First-principles data

Calculations on YbPd5Al2 (space group I4/mmm) with MVS (remark: doubtful) yield a density of states within about 0.2 eV of the Fermi level of 0.335 states/eV per atom.
With r²SCAN, we obtain for BaSrTiRuO6 (space group F-43m) (+1.5% uniaxial strain along [111]) a lattice constant a of 7.935 Å, a density of 6.248 g/cm³, a mean distance to the nearest neighbour of 2.138 Å, a shortest distance from Ti to its first shell of neighbours of 1.973 Å, a longest distance from Ti to its first shell of neighbours of 1.973 Å and a mean transverse strain of -0.394 %.
Calculations on ReW3Se7Te (space group P3m1) with rVV10 yield a volume of 22 Å³ per atom.
Calculations on Ni2AuCu6Sn3 (space group Imm2) (at 20 GPa) with PET-OMAD-S (machine-learned potential) yield a volume of 12 Å³ per atom.
Calculations on PuRh3 (space group Pm-3m) with r²SCAN+SOC yield a volume of 16 Å³ per atom. In the lab, PuRh3 (Pm-3m) shows a volume of 16.51 Å³/atom (diffraction).
With GAM, we obtain for FeBiO (space group R-3m) (remark: doubtful: it includes the strain energy of another functional's geometry) a formation energy of -0.4 eV per atom.
With r²SCAN+D3(BJ), we obtain for O (space group I4/mmm) (at 4 GPa, started as Fmmm) (remark: doubtful: the cell's symmetry or starting geometry may have kept it from a lower structure) a density of states within about 0.2 eV of the Fermi level of 0.354 states/eV per atom, a mean Fermi velocity of 6.030 10⁵ m/s and an enthalpy relative to the I4/mmm structure of 0.000 meV/atom.
Calculations on Mg4Pt2GaGe (space group P-6m2) with LDA yield a formation energy of -0.7 eV per atom.